At the GGA-PBE level, ordered Cd₀.₂₅Zn₀.₇₅Se (Cm, no. 8) (at p = 12 GPa) shows a V/N of 21.4 A^3/atom. At the GFN1-xTB (tight binding) level, WTiS₃Se (P3m1, no. 156) (at p = 4.5 GPa) shows a V/N of 16.0 A^3/atom. According to SevenNet-l3i5+D3(BJ) (machine-learned potential), WSTe (P-6m2) (P3m1 order with 30% unlike pairs) has a V/N of 20.4 A^3/atom. According to GGA-PBEsol, tetragonal MoO₂ has a V/N of 11.3 A^3/atom. Experimentally, it has a volume of 11.02 Å³/atom (diffraction). According to rev-vdW-DF2, SrO₂ (Fm-3m, no. 225) (at p = 4 GPa) has a V/N of 15.9 A^3/atom. Experimentally, SrO2 (I4/mmm) at ambient pressure has a volume of 13.76 Å³/atom (diffraction). At the GGA-PBE level, GeTiO₃ (Amm2, no. 38) (at p = 4 GPa) shows a V/N of 12.1 A^3/atom. According to r²SCAN+D3(BJ), ZrCl₄ (P2/c, no. 13) (at p = 2 GPa) has a V/N of 24.6 A^3/atom. When ZrCl4 (P2/c) at ambient pressure is measured, the volume is 27.82 Å³/atom (diffraction). At the PET-MAD-S 1.6 (machine-learned potential) level, Ga₄Br₇ (R-3m, no. 166) ((0001) biaxial strain, ε = -0.75%) shows a V/N of 31.8 A^3/atom. At the GGA-PBE level, ordered CsCl₀.₅Br₀.₅ (P4mm, no. 99) shows a V/N of 39.6 A^3/atom. At the GGA-PBE level, YMn4Ga8 (I4/mmm) shows a V/N of 15.5 A^3/atom. According to GGA-PBEsol, SiO₂ (P6₂22, no. 180) (+3% strain applied along the [0001] axis) has a V/N of 14.1 A^3/atom. In experiments on unstrained SiO2 (P6222), the volume is 13.23 Å³/atom (diffraction). According to GGA-PBEsol, Ag₂Co₇Sn₃ (P3m1, no. 156) has a V/N of 13.9 A^3/atom. At the TPSS level, Ba2ZrTiO6 (Fm-3m) shows a V/N of 13.8 A^3/atom. At the SevenNet-0 (machine-learned potential) level, SrFe₂HfO₆ (R32, no. 155) shows a V/N of 11.9 A^3/atom. At the LDA level, CdI₂ (R-3m, no. 166) shows a V/N of 32.3 A^3/atom. Experimentally, CdI2 (P3m1) has a volume of 35.45 Å³/atom (diffraction). At the r²SCAN level, InCu₇O₄ (C2/m, no. 12) ((001) biaxial strain, ε = -3%) shows a V/N of 14.0 A^3/atom.